{"formula": "NbW3", "sg": "Pm-3m", "xc": "PET-OMat-S (machine-learned potential)", "remark": "without LO-TO splitting", "ω_max(Γ) [cm⁻¹]": 228}
{"formula": "Mo2Ti", "sg": "I4/mmm", "xc": "PBE", "remark": "without LO-TO splitting", "ω_max(Γ) [cm⁻¹]": 257}
{"formula": "LaZn", "sg": "Pm-3m", "xc": "PBEsol", "remark": "without LO-TO splitting", "ω_max(Γ) [cm⁻¹]": 123}
{"formula": "AuCu3-type In3Sc", "sg": "Pm-3m", "xc": "PBEsol", "remark": "without LO-TO splitting", "ω_max(Γ) [cm⁻¹]": 190}
{"formula": "WGeSi", "sg": "I4mm", "xc": "PET-OMAD-S (machine-learned potential)", "remark": "without LO-TO splitting", "ω_max(Γ) [cm⁻¹]": 357}
{"formula": "Al2InPAs2", "sg": "I-4m2", "xc": "PBEsol", "remark": "without LO-TO splitting", "ω_max(Γ) [cm⁻¹]": 397}
{"formula": "L12 ScPt3", "sg": "Pm-3m", "case": "+3% uniaxial strain along [001]", "xc": "PBEsol", "remark": "without LO-TO splitting", "ω_max(Γ) [cm⁻¹]": 232}
{"formula": "aluminum antimonide", "sg": "F-43m", "xc": "optB86b-vdW", "remark": "without LO-TO splitting", "ω_max(Γ) [cm⁻¹]": 309, "observed": "highest zone-centre phonon 319 cm⁻¹ (infrared reststrahlen reflectivity)"}
{"formula": "AuCuPd2", "sg": "P3m1", "xc": "PBEsol", "remark": "without LO-TO splitting", "ω_max(Γ) [cm⁻¹]": 238}
{"formula": "LiI", "sg": "Fm-3m", "case": "+2% uniaxial strain along [001]", "xc": "MACE-MPA-0 (machine-learned potential)", "remark": "without LO-TO splitting", "ω_max(Γ) [cm⁻¹]": 107, "observed": "LiI (Fm-3m): highest zone-centre phonon 144 cm⁻¹ (film, far-infrared transmission)"}
{"formula": "CsCl-type RuSc", "case": "biaxially strained by +1% in the (001) plane", "xc": "r2SCAN", "remark": "without LO-TO splitting", "ω_max(Γ) [cm⁻¹]": 209}
{"formula": "wurtzite zinc sulfide", "sg": "P63mc", "case": "biaxially strained by +1.5% in the (0001) plane", "xc": "PET-OMat-S (machine-learned potential)", "remark": "without LO-TO splitting", "ω_max(Γ) [cm⁻¹]": 320, "observed": "unstrained ZnS (F-43m): highest zone-centre phonon 277 cm⁻¹ (Raman scattering at room temperature)"}
{"formula": "C15 ScAl2", "sg": "Fd-3m", "xc": "PBEsol", "remark": "without LO-TO splitting", "ω_max(Γ) [cm⁻¹]": 474}
{"formula": "Mg2CdS3", "sg": "I-4m2", "xc": "PBEsol", "remark": "without LO-TO splitting", "ω_max(Γ) [cm⁻¹]": 369}
{"formula": "zinc-blende InP", "sg": "F-43m", "xc": "PBEsol", "remark": "without LO-TO splitting", "ω_max(Γ) [cm⁻¹]": 296, "observed": "highest zone-centre phonon 305 cm⁻¹ (zinc blende, single crystal, 300 K, Raman scattering)"}
{"formula": "TiMo", "sg": "Pm-3m", "xc": "PBEsol", "remark": "without LO-TO splitting", "ω_max(Γ) [cm⁻¹]": 247}
{"formula": "HfBa2O4", "sg": "I4/mmm", "xc": "PBEsol", "remark": "without LO-TO splitting", "ω_max(Γ) [cm⁻¹]": 545}
{"formula": "AgCuAl2", "sg": "P4/mmm", "xc": "PET-OMat-S (machine-learned potential)", "remark": "without LO-TO splitting", "ω_max(Γ) [cm⁻¹]": 302}
{"formula": "InAg2Au", "sg": "P-6m2", "xc": "PET-OMat-S (machine-learned potential)", "remark": "without LO-TO splitting", "ω_max(Γ) [cm⁻¹]": 158}
{"formula": "TaZrCN", "sg": "P3m1", "xc": "PET-OMat-S (machine-learned potential)", "remark": "without LO-TO splitting", "ω_max(Γ) [cm⁻¹]": 704}
{"formula": "YGaN2", "sg": "P3m1", "xc": "LDA", "remark": "without LO-TO splitting", "ω_max(Γ) [cm⁻¹]": 646}
{"formula": "ZnLiF3", "sg": "Pm-3m", "xc": "PBEsol", "remark": "without LO-TO splitting", "ω_max(Γ) [cm⁻¹]": 495}
{"formula": "NaAs3", "sg": "R-3m", "xc": "PET-MAD-S 1.6 (machine-learned potential)", "remark": "without LO-TO splitting", "ω_max(Γ) [cm⁻¹]": 368}
{"formula": "Ga2PSb", "sg": "P-4m2", "xc": "PBEsol", "remark": "without LO-TO splitting", "ω_max(Γ) [cm⁻¹]": 321}